DFT results

Task: estimate the r2SCAN+rVV10 result for the (11-20) surface of VWCN (space group R3m) (6.0 Å film).
Answer: calculated bandgap 0.00 eV

Task: estimate the HSE06@PBE result for the (11-20) surface plane of rhombohedral SnSi3 (space group R3m) (4.1 Å film, hydrogen-capped).
Answer: calculated bandgap 2.70 eV

Experiment gives Al0.2Ga0.8N (alloy, P63mc) a band gap of 3.81 eV (film, photoluminescence peak).
Q: What does GGA-PBEsol give for the (100) surface plane of tetragonal Ga4AlN5 (space group I-4) (3.5 Å film)?
A: The calculated bandgap is 1.04 eV.

Q: What does HSE give for the (010) surface plane of monoclinic SnGeSeTe (space group Cm) (10.4 Å film)?
A: The calculated bandgap is 0.83 eV.